Formula  Symmetry  Case  measured  Functional  Remark  top zone-centre optical mode [cm^-1]
KRb2TlCl6  R-3  -  -  HISS  without LO-TO splitting  272
MoPd₄  R3̄m  -  -  hybrid DFT (HSE06)  without LO-TO splitting  248
2H-SiC  P63mc  +1.2% shear strain between [11-20] and [1-100]  unstrained SiC (3-layer polytype, F-43m): highest zone-centre phonon 795 cm⁻¹ (Raman)  PET-OMAD-S (machine-learned potential)  without LO-TO splitting  841
AsSBr  P-1  at 6 GPa  -  rVV10  without LO-TO splitting  326
SrCd₄  I4/mmm  -  -  PET-MAD-S 1.6 (machine-learned potential)  doubtful: it relaxed to a cell whose proportions differ from the given one's by over 8%; without LO-TO splitting  147
Ba2Cu  I4/mmm  -  -  DFT (r2SCAN)  without LO-TO splitting  102
CaMoAsO6  P312  on the lattice of BaMoAsO6  -  DFT (r2SCAN)  without LO-TO splitting  694
TaMo  Cmmm  -  -  PET-OMAD-S (machine-learned potential)  without LO-TO splitting  220
Ba₂Pb₂P₂O  I4/mmm  -  -  hybrid DFT (HSE06)  without LO-TO splitting  214
NbVRu  I4mm  -  -  DFT (r2SCAN)  without LO-TO splitting  314
InAlGa2Sb3As  Pm  -  -  DFT (PBEsol)  without LO-TO splitting  312
CSi₃  P6̄m2  +0.75% biaxial strain in the (0001) plane  -  GFN1-xTB (tight binding)  without LO-TO splitting  674
InSb-I  -  +1% uniaxial strain along [110]  unstrained InSb (zinc blende, F-43m): highest zone-centre phonon 180 cm⁻¹ (Raman spectroscopy)  DFT (PBEsol)  without LO-TO splitting  173
WV₃C₄  Amm2  on the lattice of WSi3C4  -  DFT (PBEsol)  without LO-TO splitting  738
Be₃CdTe₄  P4̄3m  -  -  hybrid DFT (HSE06)  without LO-TO splitting  479
Sn₅Ge₂Si₃  Imm2  -2.4% biaxial strain in the (100) plane, other dimensions held  -  DFT (r2SCAN)  without LO-TO splitting  428
AgCu₅  P4/mmm  -  -  DFT (r2SCAN)  without LO-TO splitting  246
Ba4SiGeO8  Pmn21  at 16 GPa  -  DFT (PBEsol)  without LO-TO splitting  964
Cu₃Ag  I4/mmm  -  -  MACE-MPA-0 (machine-learned potential)  without LO-TO splitting  206
D0a TiCu₃  -  -  -  hybrid DFT (HSE06)  without LO-TO splitting  266
V₂TiWS₈  Pmm2  -  -  rVV10  without LO-TO splitting  398
CaPd2AsP3  Imm2  -1.2% biaxial strain in the (001) plane  -  DFT (PBEsol)  without LO-TO splitting  526
Zr₆WPt  I4/mmm  -2.4% uniaxial strain along [110], other dimensions held  -  DFT (PBEsol)  without LO-TO splitting  205
B₄N₂AsP  Pm  at 3 GPa  -  DFT (r2SCAN)  without LO-TO splitting  1018
Cs₂Cd₂SPo₂  C2/m  -  -  hybrid DFT (HSE06)  without LO-TO splitting  309
ZrSn3Se8  P2/m  -  -  rVV10  without LO-TO splitting  229
BaGa₃Cd  I4mm  -  -  PET-OMAD-S (machine-learned potential)  without LO-TO splitting  165
Al5InAs6  P-31m  -1% uniaxial strain along [1-100]  -  DFT (r2SCAN)  without LO-TO splitting  358
TaFeIr₂  I4̄m2  -  -  DFT (r2SCAN)  not the ground state; without LO-TO splitting  235
Sc₁₀CuAu  I4/mmm  -  -  DFT (PBEsol)  without LO-TO splitting  216
CsCl-type RhAl  -  +2% uniaxial strain along [110]  -  vdW-DF-cx  without LO-TO splitting  298
CoPt₇Ge₂  Cm  -  -  DFT (PBEsol)  without LO-TO splitting  271